First-principles data

At the r2SCAN meta-GGA level, rock-salt CsCl (space group Fm-3m) shows a cell parameter a of 7.003 Å, a crystallographic density Dx of 3.256 g/cm3, an avg. NN distance rNN of 3.501 Å, a shortest Cl nearest-neighbour distance of 3.501 Å and a distance from Cl to its farthest first-shell neighbor of 3.501 Å. Measurements on it find a = 7.1 Å (rock-salt, high-temperature phase, above 445 C) and a density of 3.23 g/cm³ (halite type, high-temperature phase).

At the r²SCAN+D3(BJ) level, Sn3S4Se2 (space group Cm) (-0.75% biaxial strain in the (001) plane) shows an orientationally averaged effective hole mass (harmonic average) of 0.668 m_e, an E_strained − E_unstrained of 1.352 meV/atom and a ⟨σ∥⟩ (tension positive) of -1.189 GPa.

According to DFT (PBE), BaVO2S (space group Pmm2) (+1.5% uniaxial strain along [010]) has a density of states N(E) averaged over approximately EF ± 0.2 eV of 0.423 states/eV per atom, a spin polarization near the Fermi level of 87.64 %, a max. atomic spin moment ms of 0.911 μB and an axial stress under uniaxial loading (tensile positive) of 0.881 GPa.

According to TPSS, Hf2Ni2GeSi3 (space group Pm, monoclinic) (ε_[100] = +2%, uniaxial) has a density of states N(E) averaged over approximately EF ± 0.2 eV of 0.538 states/eV per atom.

According to r2SCAN meta-GGA, osbornite (TiN) (under biaxial strain of +0.75% in the (110) plane) has a calculated Eg of 0.00 eV. In experiments on unstrained TiN (rock-salt (B1), Fm-3m), the band gap is 0 eV (a metal, no gap).

According to EAM (force field), L12 PtFe3 (space group Pm-3m) (remark: without LO-TO splitting) has a highest optical phonon frequency at Γ of 262 cm^-1.

At the PET-OMAD-S (machine-learned potential) level, TaNbV2O10 (space group Pm, monoclinic) (remark: without LO-TO splitting) shows a highest optical phonon frequency at Γ of 986 cm^-1.

According to DFT-LDA, spinel CdAl2S4 (space group Fd-3m, cubic) has an E_f of -1.13 eV atom⁻¹.

At the DFT (PBE) level, VCoSi (space group F-43m, cubic) shows a crystallographic density Dx of 5.728 g/cm3, an avg. NN distance rNN of 2.351 Å, a cell parameter a of 5.428 Å and a mean distance d_avg of the 8 nearest atoms from the Co site of 2.351 Å.

According to DFT (PBE), pyrochlore La2Ti2O7 (space group Fd-3m) (+3% uniaxial strain along [110]) has a cell volume per atom of 13.3 Å^3/atom. In the lab, unstrained La2Ti2O7 (P21) shows a volume of 12.65 Å³/atom (diffraction).

According to DFT (PBE), HfZrSn2Se8 (space group C2, monoclinic) (under biaxial strain of -2% in the (010) plane) has an electron effective mass of 0.59 m_e.

At the vdW-DF-cx level, Ge6SSe2Te3 (space group C2/m, monoclinic) (under an applied pressure of 6 GPa) shows a cell volume per atom of 22.3 Å^3/atom.

At the DFT (PBEsol) level, KSnI2Br (space group Amm2, orthorhombic) (under an applied pressure of 3 GPa) shows a cell volume per atom of 38.5 Å^3/atom.

At the GFN1-xTB (tight binding) level, ZrSi5N8 (space group Pm) (remark: doubtful) shows an electron effective mass of 4.71 m_e.

According to PET-OMAD-S (machine-learned potential), RuFe3C4 (space group R3, rhombohedral) (under biaxial strain of -2.25% in the (11-20) plane) has a cell volume per atom of 8.3 Å^3/atom.

According to DFT (PBE), HfTiSi2 (space group Pmc2_1, orthorhombic) (under biaxial strain of +1% in the (001) plane) has a distance from Ti to its farthest first-shell neighbor of 2.809 Å and a lattice strain Δd/d0 of the (001) planes of -0.849 %.

At the PET-MAD-S 1.6 (machine-learned potential) level, PbCaTi2O6 (space group R3m) (-1% biaxial strain in the (0001) plane) shows a cell volume per atom of 11.9 Å^3/atom.

According to DFT (PBE), KSrVO4 (space group Pnma, orthorhombic) (under biaxial strain of +1.5% in the (100) plane) has a calculated Eg of 3.74 eV.

According to optB88-vdW, TaNiAl2 (space group I4/mmm) (at 6 GPa) has a density of states N(E) averaged over approximately EF ± 0.2 eV of 0.809 states/eV per atom and an average vF of 2.697 10⁵ m/s.

According to DFT (PBEsol), NiPdSi2 (space group P21/m) has a mean distance d_avg of the 10 nearest atoms from the Ni site of 2.523 Å.

At the SCAN level, TlAuBi2 (space group P4/mmm) (remark: doubtful) shows an average vF of 7.957 10⁵ m/s.

At the PET-OMat-S (machine-learned potential) level, Fe4C (space group Pm-3m) shows a softest optical mode frequency at q = 0 (negative if unstable) of 139.1 cm^-1.

At the DFT (PBEsol) level, Co2Si (space group P-62m, hexagonal) (under an applied pressure of 5 GPa) shows a net magnetic moment μ of 0.52 μB/atom.

At the DFT (PBEsol) level, PdAu (space group R-3m) (+0.75% biaxial strain in the (10-10) plane) shows a lattice strain Δd/d0 of the (10-10) planes of -0.846 %.

According to GFN1-xTB (tight binding), SiGe (space group I-4m2) (-2.4% biaxial strain in the (001) plane, other dimensions held) has a softest optical mode frequency at q = 0 (negative if unstable) of 64.87 cm^-1.

According to r²SCAN+D3(BJ), Ba2Si (space group Fm-3m, cubic) (remark: without LO-TO splitting) has a highest optical phonon frequency at Γ of 171 cm^-1.

According to vdW-DF-cx, CsAgMoS4 (space group F-43m, cubic) (remark: doubtful: it includes the strain energy of another functional's geometry) has an E_f of -0.54 eV atom⁻¹.

At the DFT (PBE) level, Mo4AlCP2 (space group P-3m1, trigonal) shows a crystallographic density Dx of 7.123 g/cm3, an avg. NN distance rNN of 2.348 Å, a cell parameter a of 3.113 Å, a lattice parameter c of 13.47 Å and a mean distance d_avg of the 6 nearest atoms from the Al site of 2.822 Å.

At the DFT (PBE) level, Pt3PdSi4 (space group Pm) (+1% uniaxial strain along [100]) shows a cell volume per atom of 15.4 Å^3/atom.

At the WC level, NaFeAs (space group P4/nmm, tetragonal) (ε_[001] = +2%, uniaxial) (remark: doubtful) shows a density of states N(E) averaged over approximately EF ± 0.2 eV of 0.538 states/eV per atom, an E_strained − E_unstrained of 1.390 meV/atom and an axial stress under uniaxial loading (tensile positive) of 0.980 GPa.

According to SCAN, NbMoN2 (space group P3m1, trigonal) (at the lattice parameters of HfMoN2) has a calculated Eg of 0.00 eV.

At the PET-OMAD-S+D3(BJ) (machine-learned potential) level, Ti4AlN3 MAX phase shows a cell volume per atom of 10.7 Å^3/atom. In the lab, it shows a volume of 11.33 Å³/atom (diffraction).